DFT results

* Nb1 V5 W4 (110) surface (P4/mmm, tetragonal), film thickness 6.5 Å: PBEsol (remark: doubtful) density of electronic states g(E) within roughly 0.2 eV on either side of the Fermi level 1.110 states/eV per atom
* Cd1 Cu2 Se2 Si1 Te2 (Fmm2, orthorhombic), Ag dopant on a Cu site, dopant: Ag, 25%: HSE06 a-axis lattice constant 8.439 angstrom, lattice parameter b 8.581 angstrom, unit cell dimension c 11.59 angstrom, mean distance between the dopant and its 4 nearest neighbours 2.688 angstrom, relative change in mean atomic volume 3.058 %
* β-selenious anhydride (Pmc21, orthorhombic), Cu dopant on a Se site (site 1 of 2), 1 in every 16 substituted: HSE06+D3(BJ) (remark: doubtful: the cell's symmetry or starting geometry may have kept it from a lower structure) calculated widest gap in the density of states around E_F 2.054 eV, calculated occupied-unoccupied gap 2.054 eV, net μ_spin per cell 3 Bohr magnetons, largest atomic spin magnetic moment 1.089 Bohr magnetons
* La2NiGa6 (Fm-3m), (110) surface, 9.4 Å film: SOGGA E_vac − E_F 3.9 eV
* Bi1 In2 La1 Se4 (P2/m, monoclinic), neutral Se vacancy defect (next to 2 Bi, 3 In and 1 La), 32-atom supercell, elemental reference states: LDA (remark: doubtful: it includes the strain energy of another functional's geometry) formation energy E_f 2.2 eV
* Bi1 Ga1 O3 (Pmc21, orthorhombic): PBEsol electron effective mass m* 0.43 m_e
* Ta2GaC MAX phase (P63/mmc, hexagonal), Zn dopant on a Ga site, 1 in every 8 substituted: r2SCAN substitution energy E_sub 0.4 eV
* Ga1 Pt1 Ti1 (11-20) surface (P63/mmc, hexagonal), film thickness 4.4 Å: TM E_vac − E_F 4.7 eV
* ScTiN (Pnma), (100) surface, 10.6 Å film: r2SCAN (remark: doubtful: the cells may differ in a second way, such as a distortion that only some of them made, so their differences needn't come from the stated change) γ_surf 1.8 J/m2
* HfPtGa (P-62c), Sc substituting for Hf, 1 in 12: r2SCAN density of electronic states g(E) within roughly 0.4 eV on either side of the Fermi level 0.314 states/eV per atom
* tetragonal yttrium dicarbide, Hf dopant on an Y site, 1 in every 8 substituted: r2SCAN density of electronic states g(E) within roughly 0.4 eV on either side of the Fermi level 0.246 states/eV per atom
* δ-WN (P-6m2), Re substituting for W, 1 in 18: r2SCAN-L (remark: doubtful: it includes the strain energy of another functional's geometry) substitution energy E_sub 0.6 eV
* Ga1 Mg1 Sc1 (10-10) surface (P63/mmc, hexagonal), film thickness 12.3 Å: HSE06 (remark: doubtful: it includes the strain energy of another functional's geometry) γ_surf 1.7 J/m2
* NbCo2 (Fd-3m), Au substituting for Nb, 1 in 8: r2SCAN (remark: doubtful: the cells may be in different spin or electronic states, so their differences needn't come from the stated change) density of electronic states g(E) within roughly 0.4 eV on either side of the Fermi level 1.049 states/eV per atom, net μ_spin per cell 28.45 Bohr magnetons
* infinite-layer SrCuO2 (P4/mmm), Ge substituting for Cu, 1 in 8: vdW-DF3-opt1 (remark: doubtful: it includes the strain energy of another functional's geometry) substitution energy E_sub -1.4 eV
* Ga6 In1 Sb7 (P1, triclinic), neutral Sb vacancy defect (site 2 of 4), supercell of 28 atoms: LDA calculated occupied-unoccupied gap 0.000 eV
* PtIn2 (Fm-3m): r2SCAN atomic volume 22 Å3/atom [experimental value: volume 21.48 Å³/atom (diffraction)]
* Ca1 Ge2 Ni1 Ru1 (100) surface (I-4m2, tetragonal), film thickness 4.0 Å: r2SCAN density of electronic states g(E) within roughly 0.2 eV on either side of the Fermi level 0.571 states/eV per atom
* Mo1 Nb5 Ti2 (100) surface (I4/mmm, tetragonal), film thickness 9.1 Å: HSE06 E_vac − E_F 4.7 eV
* Ba2 Ga3 Sn1 (Pmm2, orthorhombic), neutral Ba vacancy defect (next to 10 Ga and 2 Sn), supercell of 24 atoms: OFR2 density of electronic states g(E) within roughly 0.4 eV on either side of the Fermi level 0.434 states/eV per atom
* LiZrMn2Se6 (P-3m1), neutral Li-on-Mn antisite, 30-atom cell: HSE12s net μ_spin per cell 15 Bohr magnetons, largest atomic spin magnetic moment 4.272 Bohr magnetons
* Hf2 S7 Se1 Sn2 (P3m1, trigonal), Pb dopant on a Sn site (next to 6 S), 1 in every 6 substituted: SCAN+rVV10 substitution energy E_sub 1.4 eV
* Co1 Ni6 Pt5 (001) surface (Immm, orthorhombic), film thickness 11.2 Å: PBEsol γ_surf 2.3 J/m2
* Ag1 Al1 Ge1 S4 (I-4, tetragonal), neutral S vacancy defect, supercell of 35 atoms: LDA calculated widest gap in the density of states around E_F 1.817 eV, calculated occupied-unoccupied gap 1.817 eV